{"compound": "orthorhombic bismuth(III) sulfide (Bi2S3)", "space_group": "Pnma", "method": "a fit to the RPA's screening (on r2SCAN's bands)", "inverse screening length μ [Å⁻¹]": 1.26}
{"compound": "Y2MnFeO6", "space_group": "P21/c", "system": "double counting: following, kelvin: 600", "method": "PBEsol+DMFT at 600 K, paramagnetic", "DMFT-calculated electronic gap of the paramagnet [eV]": 0.9, "DMFT long-time local moment along one axis in the paramagnetic state, maximum over sites [Bohr magnetons]": 4.67, "largest DMFT instantaneous on-site magnetic moment (z component) [Bohr magnetons]": 4.71}
{"compound": "rhombohedral Al6 Pt1 Si4 Tb2", "space_group": "R-3m", "method": "r2SCAN", "ρ [g/cm3]": 5.16, "E_compound − E_competing phases [meV/atom]": -16, "DOS(EF) [per eV per atom]": 0.21}
{"compound": "hexagonal Al3 C3 Lu1", "space_group": "P63/mmc", "method": "phonons at Γ and the response to a field (r2SCAN+rVV10)", "static dielectric constant used in AMSET": 144.3, "effective polar phonon frequency in energy units [meV]": 59}
{"compound": "Ca3Ge2As4", "space_group": "P21/c", "method": "HSE06 with spin-orbit coupling where it matters, at 300 K", "conduction-band DOS effective mass from HSE06 [mₑ]": 1.30}
{"compound": "garnet-type La3Lu2Ga3O12", "method": "r2SCAN", "theoretical bandgap [eV]": 3.5}
{"compound": "trigonal Al2 Co3 Si1(01-12) surface", "space_group": "P-3m1", "method": "r2SCAN", "surface energy σ [J/m²]": 2.1}
{"compound": "monoclinic P2 Se6 Tl1 Y1", "space_group": "P21", "method": "r2SCAN+rVV10", "r2SCAN-BTE κl ∥ a at 300 K [W m⁻¹ K⁻¹]": 0.83, "BTE-calculated b-direction phonon thermal conductivity κph at 300 K in r2SCAN [W m⁻¹ K⁻¹]": 0.86, "lattice thermal conductivity along [001] at 300 K obtained by solving the BTE with r2SCAN force constants [W m⁻¹ K⁻¹]": 0.48, "Λ50 at 300 K (phonon BTE, r2SCAN) [nm]": 35.9, "isotopically pure average lattice thermal conductivity at 300 K (r2SCAN, BTE) [W m⁻¹ K⁻¹]": 0.73, "relative weight of four-phonon processes in the scattering of heat-conducting phonons at 300 K (r2SCAN Boltzmann transport) [%]": 9.6}
{"compound": "BaGaBi2", "space_group": "I4/mmm", "method": "r2SCAN+rVV10", "mean atomic volume [A^3/atom]": 33}
{"compound": "orthorhombic C2 N1 Ti3(103) surface", "space_group": "Immm", "method": "r2SCAN", "surface energy σ [J/m²]": 1.6}
{"compound": "monoclinic Se1 Te2 Zn3", "space_group": "Cc", "method": "HSE06", "ΔEf [eV/atom]": -0.7}
{"compound": "monoclinic S4 Si1 Sr2", "space_group": "P21", "method": "DD-r2SCANH with spin-orbit coupling", "bandgap difference (lowest direct − fundamental, DD-r2SCANH) [eV]": 0.19}
{"compound": "orthorhombic nickel orthovanadate (Ni3V2O8)", "space_group": "Cmce", "system": "temperature: 300", "method": "Boltzmann equation in r2SCAN+U+rVV10", "remark": "without scattering by spins", "orientation-averaged phonon thermal conductivity at 300 K calculated with vdW-corrected r²SCAN+U [W m⁻¹ K⁻¹]": 13.9, "smallest principal value of the lattice thermal conductivity tensor at 300 K from the Boltzmann transport equation with r²SCAN+U [W m⁻¹ K⁻¹]": 11.79, "r2SCAN+U Boltzmann-transport phonon thermal conductivity anisotropy factor (highest/lowest direction) at T = 300 K": 1.29}
{"compound": "monoclinic Pd3 Re1", "space_group": "C2/m", "method": "r2SCAN+rVV10", "second-largest principal plasma energy ħω_p as a fraction of the largest": 0.74, "solar absorptance of a flat surface [%]": 30, "T_vis (daylight, 10 nm thick film) [%]": 11, "negative of the ratio of the real to the imaginary part of the permittivity at 1064 nm": 0.21, "R at 1064 nm [%]": 73, "1064 nm reflectivity contrast between light polarizations [points]": 10}
{"compound": "orthorhombic strontium pyroantimonate (Sr2Sb2O7)", "space_group": "Imma", "method": "QSGW", "theoretical bandgap [eV]": 5.3, "lab value": "band gap 3.86 eV (powder, UV-vis diffuse reflectance)"}
{"compound": "rhombohedral Be1 S4 Zn3", "space_group": "R3m", "method": "r2SCAN with the gap of HSE06, with independent particles", "largest principal refractive index at 1550 nm": 2.29}
{"compound": "monoclinic Na2 Se3 Zr1", "space_group": "C2/m", "system": "gap: HSE06, wavelength: 589, thickness: 500", "method": "r2SCAN with independent particles and HSE06's gap, where absorption reaches 1 per μm", "remark": "by direct transitions alone, 0.42 eV above the indirect gap", "absorption onset (α = 1 μm⁻¹) [eV]": 2.55}
{"compound": "orthorhombic C4 Nb1 Zr3", "space_group": "Cmmm", "method": "r2SCAN", "shear modulus G [GPa]": 191, "Young's modulus [GPa]": 456}
{"compound": "CaCu5-type YNi5(30-31) surface", "method": "r2SCAN", "work function [eV]": 4.0}
{"compound": "orthorhombic N3 Sc2 Y1", "space_group": "Immm", "method": "r2SCAN", "ρ [g/cm3]": 4.89, "E_coh [eV/atom]": 6.47}
{"compound": "orthorhombic Ba1 Pt1 Zn2", "space_group": "Cmcm", "method": "r2SCAN", "magnetization M [μB per atom]": 0.0}
{"compound": "monoclinic Cu1 Ga1 Mn1 Se3", "space_group": "Cm", "method": "r2SCAN", "ΔEf [eV/atom]": -0.7}
{"compound": "orthorhombic Bi1 F1 Nb2 O6", "space_group": "Imma", "method": "r2SCAN", "ΔEf [eV/atom]": -2.5}
{"compound": "orthorhombic Rb2 Te2(021) surface", "space_group": "Pbam", "method": "r2SCAN", "surface energy σ [J/m²]": 0.2}
{"compound": "monoclinic Bi1 Sc1 Se3", "space_group": "P21/m", "method": "r2SCAN+rVV10", "mean atomic volume [A^3/atom]": 27}
{"compound": "delafossite LuAgO2", "space_group": "R-3m", "method": "r2SCAN", "mean atomic volume [A^3/atom]": 16}
{"compound": "monoclinic S3 Sb1 Sc1", "space_group": "P21/m", "method": "HSE06, on the structure from r2SCAN+rVV10, of the electrons alone, at long wavelengths", "Δn (HSE06)": 0.654, "refractive index n (HSE06)": 2.750}
{"compound": "BeIn2Te4", "space_group": "I-4", "method": "a fit to the RPA's screening (on r2SCAN's bands)", "inverse screening length μ [Å⁻¹]": 1.15}
{"compound": "tetragonal Ga1 Pt2 Zn1(112) surface", "space_group": "P4/mmm", "method": "r2SCAN+rVV10", "work function [eV]": 4.7}
{"compound": "monoclinic C5 Y8", "space_group": "C2/m", "method": "r2SCAN", "ΔEf [eV/atom]": -0.4}
{"compound": "monoclinic As1 Ca2 N1 Zn1", "space_group": "P21/m", "method": "HSE06+D3", "magnetization M [μB per atom]": 0.0}
{"compound": "tetragonal Ag2 Cu1 Sb1 Se4", "space_group": "I-42m", "method": "Boltzmann equation in r2SCAN", "mean relative phonon linewidth at 300 K (r2SCAN) [%]": 8.9}